[GGA-PBE] germanium disulphide-II: volume per atom = 25.2 A^3/atom [measured: volume 22.88 Å³/atom (diffraction)]
[MACE-MPA-0 (machine-learned potential)] wurtzite carborundum, +1.6% equibiaxial strain in (11-20): volume per atom = 10.9 A^3/atom [measured: unstrained SiC (P63mc): volume 10.34 Å³/atom (diffraction)]
[PET-MAD-S 1.6 (machine-learned potential)] zinc-blende AlP in F-43m, at 1.5 GPa: volume per atom = 20.2 A^3/atom
[PW91] α-zirconium in #194, [11-20] axis strained uniaxially by -1.2%: volume per atom = 23.2 A^3/atom [measured: unstrained Zr (P63/mmc): volume 23.28 Å³/atom (diffraction)]
[LAK] rock-salt lead monosulfide, P = 4.5 GPa: volume per atom = 26.1 A^3/atom [measured: PbS (Fm-3m) at ambient pressure: volume 25.98 Å³/atom (200 K, diffraction)]
[DFT-LDA] hcp technetium: volume per atom = 13.8 A^3/atom [measured: volume 14.30 Å³/atom (diffraction)]
[SevenNet-0 (machine-learned potential)] rock-salt TiN in Fm-3m, at 3 GPa: volume per atom = 9.5 A^3/atom [measured: TiN (Fm-3m) at ambient pressure: volume 9.51 Å³/atom (diffraction)]
[GGA-PBEsol] lanthanum oxyselenide in #164, [0001] axis strained uniaxially by +1.5%: volume per atom = 20.2 A^3/atom [measured: unstrained La2O2Se (P-3m1): volume 20.44 Å³/atom (diffraction)]
[PET-OMAD-S (machine-learned potential)] Al2NP in #115: volume per atom = 14.8 A^3/atom
[TPSS] In2NP in #115: volume per atom = 20.6 A^3/atom
[DFT-LDA] SrGaGeH in P3m1, +0.5% biaxial strain in the (0001) plane: volume per atom = 18.2 A^3/atom
[WC] TiZr3N4 in P4/mmm: volume per atom = 11.4 A^3/atom
[PET-OMat-S (machine-learned potential)] β-lithium aluminide, -1% equibiaxial strain in (001): volume per atom = 15.8 A^3/atom
[GGA-PBEsol] antifluorite Li2S in Fm-3m, at 10 GPa: volume per atom = 12.7 A^3/atom [measured: Li2S (Fm-3m) at ambient pressure: volume 15.62 Å³/atom (diffraction)]
[r²SCAN] Ru-Ir compound Ru5Ir in #155: volume per atom = 13.6 A^3/atom
[GFN1-xTB (tight binding)] hcp titanium, P = 15 GPa: volume per atom = 16.8 A^3/atom [measured: Ti (P63/mmc) at ambient pressure: volume 17.66 Å³/atom (diffraction)]
[GGA-PBEsol] calcium copper antimonide CaCuSb in #194: volume per atom = 22.5 A^3/atom [measured: volume 23.29 Å³/atom (diffraction)]
[GGA-PBEsol] B2 rhodium aluminide in #221: volume per atom = 13.1 A^3/atom
[r²SCAN] face-centered cubic elemental sodium: volume per atom = 37.7 A^3/atom [measured: Na (Im-3m): volume 37.98 Å³/atom (78 K, diffraction)]
[GGA-PBEsol] AlB2-type zirconium boride: volume per atom = 10.1 A^3/atom [measured: volume 10.18 Å³/atom (diffraction)]
[GGA-PBE] C15 YPt2: volume per atom = 18.9 A^3/atom [measured: volume 18.12 Å³/atom (diffraction)]
[GGA-PBE] bcc columbium: volume per atom = 18.1 A^3/atom [measured: volume 18.07 Å³/atom (diffraction)]
[DFT-LDA] tantalum zirconium niobium nitride TaZr2NbN4 in #187: volume per atom = 10.8 A^3/atom
[GGA-PBEsol] zinc-blende ZnS in F-43m: volume per atom = 19.2 A^3/atom [measured: volume 19.84 Å³/atom (diffraction)]